Ti₃GaN₂ (space group P6₃/mmc, hexagonal) | phonons alone in r2SCAN, at 300 K | electron MFP at 300 K (r²SCAN, incl. SOC correction if any): 2.8 nm | intrinsic (phonon-limited) resistivity ρ_e-ph at T = 300 K (r²SCAN plus SOC correction, if any): 76.64 μΩ·cm
Mo₂Si (space group P-31m, trigonal) | phonons alone in r2SCAN, at 300 K | electron MFP at 300 K (r²SCAN, incl. SOC correction if any): 5.5 nm | intrinsic (phonon-limited) resistivity ρ at 300 K: 42.47 μΩ·cm
AuCu3-type Sn₃Y (space group Pm-3m, cubic) | the Boltzmann equation for a metal (on r2SCAN's electron-phonon coupling, with PBEsol's spin-orbit correction) | electron MFP at 300 K (r²SCAN, incl. SOC correction if any): 3.2 nm | intrinsic (phonon-limited) resistivity ρ_e-ph at T = 300 K (r²SCAN plus SOC correction, if any): 33.45 μΩ·cm | line resistivity at 8 nm linewidth and 300 K (square cross-section, r2SCAN with any spin-orbit coupling correction): 46.2 μΩ·cm | electron Drude lifetime τ_D at T = 300 K from r2SCAN, with spin–orbit correction if any: 2.8 fs | r2SCAN electrical resistivity anisotropy ratio (max/min, including any SOC correction): 1.00 | r2SCAN electron-phonon resistivity at 300 K in the lowest-resistivity direction, including any SOC correction: 33.45 μΩ·cm
Mn5Si3-type Zr₅Si₃ (space group P6₃/mcm, hexagonal) | phonons alone in r2SCAN, at 300 K | electron MFP at 300 K (r²SCAN, incl. SOC correction if any): 7.0 nm | intrinsic (phonon-limited) resistivity ρ at 300 K: 38.58 μΩ·cm
In₃Nb₁₂Ta (space group Pmmm, orthorhombic) | the Boltzmann equation for a metal (on r2SCAN's electron-phonon coupling, with PBEsol's spin-orbit correction) | electron MFP at 300 K (r²SCAN, incl. SOC correction if any): 1.0 nm | intrinsic (phonon-limited) resistivity ρ at 300 K: 191.70 μΩ·cm | line resistivity at 8 nm linewidth and 300 K (square cross-section, r2SCAN with any spin-orbit coupling correction): 194.4 μΩ·cm | electron Drude lifetime τ_D at T = 300 K from r2SCAN, with spin–orbit correction if any: 3.4 fs | r2SCAN electrical resistivity anisotropy ratio (max/min, including any SOC correction): 1.18 | r2SCAN electron-phonon resistivity at 300 K in the lowest-resistivity direction, including any SOC correction: 179.86 μΩ·cm
AlW (space group P4/nmm, tetragonal) | the Boltzmann equation for a metal (on r2SCAN's electron-phonon coupling, with PBEsol's spin-orbit correction) | electron MFP at 300 K (r²SCAN, incl. SOC correction if any): 8.4 nm | intrinsic (phonon-limited) resistivity ρ at 300 K: 18.15 μΩ·cm | line resistivity at 8 nm linewidth and 300 K (square cross-section, r2SCAN with any spin-orbit coupling correction): 30.3 μΩ·cm | electron Drude lifetime τ_D at T = 300 K from r2SCAN, with spin–orbit correction if any: 14.0 fs | r2SCAN electrical resistivity anisotropy ratio (max/min, including any SOC correction): 2.83 | r2SCAN electron-phonon resistivity at 300 K in the lowest-resistivity direction, including any SOC correction: 14.24 μΩ·cm
211 MAX phase AlV₂C | phonons alone in r2SCAN, at 300 K | electron MFP at 300 K (r²SCAN, incl. SOC correction if any): 7.0 nm | intrinsic (phonon-limited) resistivity ρ at 300 K: 18.59 μΩ·cm; vs observed: resistivity 26 μΩ cm (295 K)
ordered Hf₀.₅Zr₀.₅N (space group P4/mmm, tetragonal) | the Boltzmann equation for a metal (on r2SCAN's electron-phonon coupling, with PBEsol's spin-orbit correction) | electron MFP at 300 K (r²SCAN, incl. SOC correction if any): 4.6 nm | intrinsic (phonon-limited) resistivity ρ at 300 K: 15.51 μΩ·cm | line resistivity at 8 nm linewidth and 300 K (square cross-section, r2SCAN with any spin-orbit coupling correction): 21.8 μΩ·cm | electron Drude lifetime τ_D at T = 300 K from r2SCAN, with spin–orbit correction if any: 3.9 fs | r2SCAN electrical resistivity anisotropy ratio (max/min, including any SOC correction): 1.00 | r2SCAN electron-phonon resistivity at 300 K in the lowest-resistivity direction, including any SOC correction: 15.46 μΩ·cm
rock-salt LaTe | the Boltzmann equation for a metal (on r2SCAN's electron-phonon coupling, with PBEsol's spin-orbit correction) | electron MFP at 300 K (r²SCAN, incl. SOC correction if any): 5.0 nm | intrinsic (phonon-limited) resistivity ρ at 300 K: 29.73 μΩ·cm | line resistivity at 8 nm linewidth and 300 K (square cross-section, r2SCAN with any spin-orbit coupling correction): 42.8 μΩ·cm | electron Drude lifetime τ_D at T = 300 K from r2SCAN, with spin–orbit correction if any: 6.8 fs | r2SCAN electrical resistivity anisotropy ratio (max/min, including any SOC correction): 1.00 | r2SCAN electron-phonon resistivity at 300 K in the lowest-resistivity direction, including any SOC correction: 29.73 μΩ·cm; vs observed: resistivity 50 μΩ cm (NaCl type)
MoAlB MAB phase (space group Cmcm) | phonons alone in r2SCAN, at 300 K | electron MFP at 300 K (r²SCAN, incl. SOC correction if any): 12.1 nm | intrinsic (phonon-limited) resistivity ρ at 300 K: 21.56 μΩ·cm; vs observed: resistivity 36 μΩ cm (polycrystal, 300 K, four-probe)
CuPtSr₂ (space group P2₁/m, monoclinic) | the Boltzmann equation for a metal (on r2SCAN's electron-phonon coupling, with PBEsol's spin-orbit correction) | electron MFP at 300 K (r²SCAN, incl. SOC correction if any): 17.1 nm | intrinsic (phonon-limited) resistivity ρ_e-ph at T = 300 K (r²SCAN plus SOC correction, if any): 17.17 μΩ·cm | line resistivity at 8 nm linewidth and 300 K (square cross-section, r2SCAN with any spin-orbit coupling correction): 22.0 μΩ·cm | electron Drude lifetime τ_D at T = 300 K from r2SCAN, with spin–orbit correction if any: 27.6 fs | r2SCAN electrical resistivity anisotropy ratio (max/min, including any SOC correction): 3.36 | r2SCAN electron-phonon resistivity at 300 K in the lowest-resistivity direction, including any SOC correction: 10.47 μΩ·cm
Hf₂N (space group Pnnm, orthorhombic) | the Boltzmann equation for a metal (on r2SCAN's electron-phonon coupling, with PBEsol's spin-orbit correction) | electron MFP at 300 K (r²SCAN, incl. SOC correction if any): 5.8 nm | intrinsic (phonon-limited) resistivity ρ at 300 K: 29.06 μΩ·cm | line resistivity at 8 nm linewidth and 300 K (square cross-section, r2SCAN with any spin-orbit coupling correction): 24.5 μΩ·cm | electron Drude lifetime τ_D at T = 300 K from r2SCAN, with spin–orbit correction if any: 11.0 fs | r2SCAN electrical resistivity anisotropy ratio (max/min, including any SOC correction): 2.56 | r2SCAN electron-phonon resistivity at 300 K in the lowest-resistivity direction, including any SOC correction: 17.68 μΩ·cm
AlSc₃C₄ (space group Immm, orthorhombic) | phonons alone in r2SCAN, at 300 K | electron MFP at 300 K (r²SCAN, incl. SOC correction if any): 10.2 nm | intrinsic (phonon-limited) resistivity ρ at 300 K: 24.22 μΩ·cm
CuPdSr (space group Imma, orthorhombic) | phonons alone in r2SCAN, at 300 K | electron MFP at 300 K (r²SCAN, incl. SOC correction if any): 18.7 nm | intrinsic (phonon-limited) resistivity ρ_e-ph at T = 300 K (r²SCAN plus SOC correction, if any): 13.86 μΩ·cm
CuNb (space group Cmcm, orthorhombic) | phonons alone in r2SCAN, at 300 K | electron MFP at 300 K (r²SCAN, incl. SOC correction if any): 3.6 nm | intrinsic (phonon-limited) resistivity ρ_e-ph at T = 300 K (r²SCAN plus SOC correction, if any): 27.83 μΩ·cm
Sn₄As₃ (space group R-3m, rhombohedral) | the Boltzmann equation for a metal (on r2SCAN's electron-phonon coupling, with PBEsol's spin-orbit correction) | electron MFP at 300 K (r²SCAN, incl. SOC correction if any): 8.1 nm | intrinsic (phonon-limited) resistivity ρ at 300 K: 24.77 μΩ·cm | line resistivity at 8 nm linewidth and 300 K (square cross-section, r2SCAN with any spin-orbit coupling correction): 36.9 μΩ·cm | electron Drude lifetime τ_D at T = 300 K from r2SCAN, with spin–orbit correction if any: 8.2 fs | r2SCAN electrical resistivity anisotropy ratio (max/min, including any SOC correction): 2.06 | r2SCAN electron-phonon resistivity at 300 K in the lowest-resistivity direction, including any SOC correction: 20.52 μΩ·cm; vs observed: resistivity 34 μΩ cm (single crystal, in the basal plane, 300 K, four-probe)
ordered Sc₁.₅In₀.₅N (space group P6₃/mmc, hexagonal) | phonons alone in r2SCAN, at 300 K | electron MFP at 300 K (r²SCAN, incl. SOC correction if any): 9.8 nm | intrinsic (phonon-limited) resistivity ρ_e-ph at T = 300 K (r²SCAN plus SOC correction, if any): 17.52 μΩ·cm
AlW₃V₄ (space group Pmmm, orthorhombic) | the Boltzmann equation for a metal (on r2SCAN's electron-phonon coupling, with PBEsol's spin-orbit correction) | electron MFP at 300 K (r²SCAN, incl. SOC correction if any): 5.3 nm | intrinsic (phonon-limited) resistivity ρ at 300 K: 32.19 μΩ·cm | line resistivity at 8 nm linewidth and 300 K (square cross-section, r2SCAN with any spin-orbit coupling correction): 29.9 μΩ·cm | electron Drude lifetime τ_D at T = 300 K from r2SCAN, with spin–orbit correction if any: 14.0 fs | r2SCAN electrical resistivity anisotropy ratio (max/min, including any SOC correction): 2.83 | r2SCAN electron-phonon resistivity at 300 K in the lowest-resistivity direction, including any SOC correction: 20.25 μΩ·cm
Cu₅Ge (space group R32, rhombohedral) | phonons alone in r2SCAN, at 300 K | electron MFP at 300 K (r²SCAN, incl. SOC correction if any): 12.9 nm | intrinsic (phonon-limited) resistivity ρ_e-ph at T = 300 K (r²SCAN plus SOC correction, if any): 9.06 μΩ·cm
PtPb2 (space group I4/mcm) | the Boltzmann equation for a metal (on r2SCAN's electron-phonon coupling, with PBEsol's spin-orbit correction) | electron MFP at 300 K (r²SCAN, incl. SOC correction if any): 2.5 nm | intrinsic (phonon-limited) resistivity ρ_e-ph at T = 300 K (r²SCAN plus SOC correction, if any): 72.14 μΩ·cm | line resistivity at 8 nm linewidth and 300 K (square cross-section, r2SCAN with any spin-orbit coupling correction): 77.5 μΩ·cm | Drude transport lifetime τ_tr at T = 300 K: 3.33 fs | r2SCAN electrical resistivity anisotropy ratio (max/min, including any SOC correction): 1.56 | r2SCAN electron-phonon resistivity at 300 K in the lowest-resistivity direction, including any SOC correction: 63.46 μΩ·cm
Zr₃C₂N (space group P-3m1, trigonal) | phonons alone in r2SCAN, at 300 K | electron MFP at 300 K (r²SCAN, incl. SOC correction if any): 14.0 nm | intrinsic (phonon-limited) resistivity ρ_e-ph at T = 300 K (r²SCAN plus SOC correction, if any): 12.21 μΩ·cm
RuMo₅Nb₆ (space group Immm, orthorhombic) | phonons alone in r2SCAN, at 300 K | electron MFP at 300 K (r²SCAN, incl. SOC correction if any): 12.3 nm | intrinsic (phonon-limited) resistivity ρ at 300 K: 7.53 μΩ·cm
Hf2ZrC2 (space group R-3m) | the Boltzmann equation for a metal (on r2SCAN's electron-phonon coupling, with PBEsol's spin-orbit correction) | electron MFP at 300 K (r²SCAN, incl. SOC correction if any): 7.2 nm | intrinsic (phonon-limited) resistivity ρ at 300 K: 28.10 μΩ·cm | line resistivity at 8 nm linewidth and 300 K (square cross-section, r2SCAN with any spin-orbit coupling correction): 42.0 μΩ·cm | electron Drude lifetime τ_D at T = 300 K from r2SCAN, with spin–orbit correction if any: 13.9 fs | r2SCAN electrical resistivity anisotropy ratio (max/min, including any SOC correction): 1.49 | r2SCAN electron-phonon resistivity at 300 K in the lowest-resistivity direction, including any SOC correction: 25.03 μΩ·cm
Zr₂ScN₂ (space group Immm, orthorhombic) | phonons alone in r2SCAN, at 300 K | electron MFP at 300 K (r²SCAN, incl. SOC correction if any): 3.8 nm | intrinsic (phonon-limited) resistivity ρ_e-ph at T = 300 K (r²SCAN plus SOC correction, if any): 39.30 μΩ·cm
IrMoTi₂ (space group Fm-3m, cubic) | the Boltzmann equation for a metal (on r2SCAN's electron-phonon coupling, with PBEsol's spin-orbit correction) | electron MFP at 300 K (r²SCAN, incl. SOC correction if any): 5.5 nm | intrinsic (phonon-limited) resistivity ρ_e-ph at T = 300 K (r²SCAN plus SOC correction, if any): 19.97 μΩ·cm | line resistivity at 8 nm linewidth and 300 K (square cross-section, r2SCAN with any spin-orbit coupling correction): 31.8 μΩ·cm | Drude transport lifetime τ_tr at T = 300 K: 9.18 fs | r2SCAN electrical resistivity anisotropy ratio (max/min, including any SOC correction): 1.00 | r2SCAN electron-phonon resistivity at 300 K in the lowest-resistivity direction, including any SOC correction: 19.97 μΩ·cm
ordered Hf₀.₇₅Zr₀.₂₅C (space group Pm-3m, cubic) | the Boltzmann equation for a metal (on r2SCAN's electron-phonon coupling, with PBEsol's spin-orbit correction) | electron MFP at 300 K (r²SCAN, incl. SOC correction if any): 23.5 nm | intrinsic (phonon-limited) resistivity ρ at 300 K: 16.91 μΩ·cm | line resistivity at 8 nm linewidth and 300 K (square cross-section, r2SCAN with any spin-orbit coupling correction): 47.0 μΩ·cm | electron Drude lifetime τ_D at T = 300 K from r2SCAN, with spin–orbit correction if any: 28.7 fs | r2SCAN electrical resistivity anisotropy ratio (max/min, including any SOC correction): 1.00 | r2SCAN electron-phonon resistivity at 300 K in the lowest-resistivity direction, including any SOC correction: 16.91 μΩ·cm
Sc₆ZnS₄ (space group Cmcm, orthorhombic) | phonons alone in r2SCAN, at 300 K | electron MFP at 300 K (r²SCAN, incl. SOC correction if any): 3.2 nm | intrinsic (phonon-limited) resistivity ρ at 300 K: 78.95 μΩ·cm
NbSi (space group Cmcm, orthorhombic) | phonons alone in r2SCAN, at 300 K | electron MFP at 300 K (r²SCAN, incl. SOC correction if any): 4.1 nm | intrinsic (phonon-limited) resistivity ρ_e-ph at T = 300 K (r²SCAN plus SOC correction, if any): 31.45 μΩ·cm
Sc5Ti3N8 (space group R-3m) | phonons alone in r2SCAN, at 300 K | electron MFP at 300 K (r²SCAN, incl. SOC correction if any): 8.0 nm | intrinsic (phonon-limited) resistivity ρ_e-ph at T = 300 K (r²SCAN plus SOC correction, if any): 15.90 μΩ·cm
CdHf₃N (space group Cmcm, orthorhombic) | the Boltzmann equation for a metal (on r2SCAN's electron-phonon coupling, with PBEsol's spin-orbit correction) | electron MFP at 300 K (r²SCAN, incl. SOC correction if any): 3.9 nm | intrinsic (phonon-limited) resistivity ρ at 300 K: 45.06 μΩ·cm | line resistivity at 8 nm linewidth and 300 K (square cross-section, r2SCAN with any spin-orbit coupling correction): 30.4 μΩ·cm | electron Drude lifetime τ_D at T = 300 K from r2SCAN, with spin–orbit correction if any: 9.0 fs | r2SCAN electrical resistivity anisotropy ratio (max/min, including any SOC correction): 5.78 | r2SCAN electron-phonon resistivity at 300 K in the lowest-resistivity direction, including any SOC correction: 24.20 μΩ·cm
ScCuCd2 (space group I4/mmm) | phonons alone in r2SCAN, at 300 K | electron MFP at 300 K (r²SCAN, incl. SOC correction if any): 5.0 nm | intrinsic (phonon-limited) resistivity ρ at 300 K: 25.18 μΩ·cm
Hf6O (space group R-3) | the Boltzmann equation for a metal (on r2SCAN's electron-phonon coupling, with PBEsol's spin-orbit correction) | electron MFP at 300 K (r²SCAN, incl. SOC correction if any): 7.6 nm | intrinsic (phonon-limited) resistivity ρ_e-ph at T = 300 K (r²SCAN plus SOC correction, if any): 61.81 μΩ·cm | line resistivity at 8 nm linewidth and 300 K (square cross-section, r2SCAN with any spin-orbit coupling correction): 77.2 μΩ·cm | electron Drude lifetime τ_D at T = 300 K from r2SCAN, with spin–orbit correction if any: 19.3 fs | r2SCAN electrical resistivity anisotropy ratio (max/min, including any SOC correction): 1.61 | r2SCAN electron-phonon resistivity at 300 K in the lowest-resistivity direction, including any SOC correction: 46.27 μΩ·cm